Computed values

## PtSnS3Se [P3m1, no. 156], As(Se) defect, under -0.8% of biaxial strain in the (0001) plane (on the ordered crystal's own axes), 1 in 4
HSE06 hybrid DFT results
remark: doubtful
theoretical max. energy gap near E_F: 0.705 eV
total spin magnetic moment of the cell: 0.000 μ_B
largest local magnetic moment (spin contribution): 0.000 μ_B

## Al4C3 [C2/m, no. 12], under +1.2% of biaxial strain in the (11-20) plane
DFT (PBE) results
theoretical max. energy gap near E_F: 1.219 eV
theoretical energy separation between the highest filled and lowest empty states: 1.219 eV
experiment: unstrained Al4C3 (R-3m): band gap 2.3 eV (single crystal, optical absorption)

## chalcopyrite MgSiAs2 [I-42d, no. 122], neutral V(As) defect, 32-atom cell
HSE06+D3(BJ) results
theoretical max. energy gap near E_F: 0.449 eV
theoretical energy separation between the highest filled and lowest empty states: 0.269 eV
total spin magnetic moment of the cell: 0.998 μ_B
largest local magnetic moment (spin contribution): 0.114 μ_B
experiment: undoped MgSiAs2 (I-42d): optical gap 1.83 eV (at an unstated temperature)

## ordered LiTa0.5Nb0.5O3 [R3, no. 146]
HSE06@PBE results
theoretical max. energy gap near E_F: 5.543 eV
theoretical energy separation between the highest filled and lowest empty states: 5.543 eV

## W4S3Se5 [Pm], neutral S-on-W antisite (site 2 of 4), 24-atom cell
SCAN results
theoretical max. energy gap near E_F: 0.413 eV
theoretical energy separation between the highest filled and lowest empty states: 0.019 eV

## Ge2PBr, neutral V(Br) defect in a sheet, under +2% of biaxial strain in its plane, 32-atom cell
DFT (PBEsol) results
remark: doubtful: the moment doesn't fit the electron count, so bands are partly filled on this k-mesh
theoretical max. energy gap near E_F: 0.331 eV
theoretical energy separation between the highest filled and lowest empty states: 0.000 eV

## PbFBr [P4/nmm, no. 129]
SCAN results
theoretical max. energy gap near E_F: 2.885 eV
theoretical energy separation between the highest filled and lowest empty states: 2.885 eV

## ilmenite-type ZnTiO3 [R-3]
mBJ results
theoretical max. energy gap near E_F: 3.932 eV
theoretical energy separation between the highest filled and lowest empty states: 3.932 eV
experiment: band gap 3.06 eV

## K3ClI2 [C2/m, no. 12], neutral V(I) defect, under +2.4% of biaxial strain in the (11-20) plane (on the ordered crystal's own axes), 24-atom cell
DFT-LDA results
remark: doubtful: the moment doesn't fit the electron count, so bands are partly filled on this k-mesh
theoretical max. energy gap near E_F: 2.744 eV
theoretical energy separation between the highest filled and lowest empty states: 0.000 eV

## sphalerite-type CdSe
HSE06@PBE results
theoretical max. energy gap near E_F: 1.371 eV
theoretical energy separation between the highest filled and lowest empty states: 1.371 eV
experiment: band gap 1.7 eV (zincblende, 300 K)

## ordered Mg0.25Cd0.5Zn0.25S [Pm, no. 6]
DFT-LDA results
theoretical max. energy gap near E_F: 1.440 eV
theoretical energy separation between the highest filled and lowest empty states: 1.440 eV

## Al2YSc3N6 [C2, no. 5]
PBE0 results
theoretical max. energy gap near E_F: 2.711 eV
theoretical energy separation between the highest filled and lowest empty states: 2.711 eV

## Mg2C2O3S3 [C2, no. 5], N(O) defect (3-fold site), 1 in 9
DFT (PBE) results
theoretical max. energy gap near E_F: 2.117 eV
theoretical energy separation between the highest filled and lowest empty states: 0.337 eV

## ZrPI, ultrathin sheet
DFT (PBEsol) results
theoretical max. energy gap near E_F: 1.597 eV
theoretical energy separation between the highest filled and lowest empty states: 1.597 eV

## ordered Ge0.5Si0.5O2 [I4_1md, no. 109], Ga(Ge) defect, 1 in 6
DFT (PBEsol) results
theoretical max. energy gap near E_F: 3.128 eV
theoretical energy separation between the highest filled and lowest empty states: 0.000 eV

## Ga2ZnO4 spinel, neutral V(Zn) defect, 28-atom cell
DFT (PBEsol) results
theoretical max. energy gap near E_F: 2.381 eV
theoretical energy separation between the highest filled and lowest empty states: 0.000 eV